Compound, Space group, System, Method, Remark, Calculated widest band gap in the vicinity of the Fermi level [eV], Calculated energy gap between occupied and unoccupied states [eV], measured
Ruddlesden–Popper Sr3Ti2O7, I4/mmm, "In atom occupying a Sr lattice site (12-fold site), 1-in-6 replacement", HSE06, -, 1.753, 0.000, "undoped Sr3Ti2O7 (I4/mmm): band gap = 3.14 eV (powder, UV-visible diffuse reflectance)"
Cd8SeTe7, Fmm2, "neutral Cd vacancy (site 1 of 4), 32-atom cell", HSE06, -, 1.494, 0.000, -
PbCd5S2Se4, Cm, "neutral S vacancy (3-fold site), 36-atom cell", HSE06, -, 1.486, 1.486, -
Ba2AuN, R-3m, "Ge atom occupying a N lattice site, 1-in-13 replacement", B1WC, doubtful: this method may have relaxed the cell to another structure than the given one, 0.718, 0.718, -
Cd3HgZn2Te6, P3m1, -, HSE06, -, 1.175, 1.175, -
AgAlS2 (silver aluminum sulfide), P3m1, -, PBEsol, -, 1.782, 1.782, "AgAlS2 (I-42d): band gap = 3.13 eV (single crystal, room-temperature gap)"
GaAl2B2As5, R3m, "Sn substituting for Ga, 1 in 4", HSE06, -, 1.013, 0.000, -
HfTi2GeO8, Cm, "Zr atom occupying a Ti lattice site (5-fold site), 1-in-6 replacement", DD-r2SCANH, -, 5.157, 5.157, -
Ga14Al2SiAs15, C2, -, SOGGA, -, 0.638, 0.000, -
HP2-SiS2, P21/c, "Cu substituting for Si (site 2 of 3), 1 in 12", HISS, -, 2.538, 0.651, -
w-aluminum nitride, -, "Na atom occupying an Al lattice site, 1-in-24 replacement", r2SCAN, -, 3.791, 0.000, undoped AlN (P63mc): band gap = 6.0 eV (direct)
Cs2As3, Fmmm, "neutral As self-interstitial, 30-atom simulation cell", Hartree-Fock, "doubtful: a hybrid seldom loses a moment, so this one has probably kept a false state from its start", 0.870, 0.000, -